Calculations on a sheet of GeSe (-3% biaxial strain in its plane) with HSE yield a calculated lowest direct bandgap of 1.315 eV.
With r²SCAN, we obtain for Ir4Mn3Al (Im-3m) an average volume per atom of 13.8 Å³ per atom.
With GGA-PBEsol, we obtain for Ga3PAs2 (I-4m2) a hole effective mass (harmonic mean over directions) of 0.120 mₑ.
With DFT-LDA, we obtain for MoSbF (P-6m2) (with the lattice vectors of MoAsF) a density of states N(E) averaged over approximately E_F ± 0.2 eV of 0.831 states/eV per atom, a spin polarization ratio near the Fermi energy of 21.41 % and a maximum spin magnetic moment on a single atom of 0.532 Bohr magnetons.
Calculations on Ta₃ZrSi₄ (Pm) (at 2 gigapascals) with r²SCAN yield a density of states N(E) averaged over approximately E_F ± 0.2 eV of 0.467 states/eV per atom.
With PET-MAD-S 1.6 (machine-learned potential), we obtain for a two-dimensional structure of SnGeSeTe (uniaxially strained in-plane by +0.8%, normal to a shortest lattice vector) (remark: doubtful: it relaxed to a cell whose proportions differ from the given one's by over 8%) a strain energy per atom of 0.277 meV/atom and a uniaxial stress as force per unit width (positive for tension) of 0.123 N/m.
With AM05, we obtain for Na₃PS₄ (P-42₁c) a calculated lowest direct bandgap of 2.078 eV. Measurements on it find a band gap of 4.05 eV (powder, UV-vis diffuse reflectance).
With GGA-PBE, we obtain for Ti₄HfN₅ (R-3m) (-1.5% [11-20] uniaxial strain) a density of states N(E) averaged over approximately E_F ± 0.2 eV of 0.415 states/eV per atom, a strain energy per atom of 3.010 meV/atom and a σ (uniaxial, tension positive) of -6.375 GPa.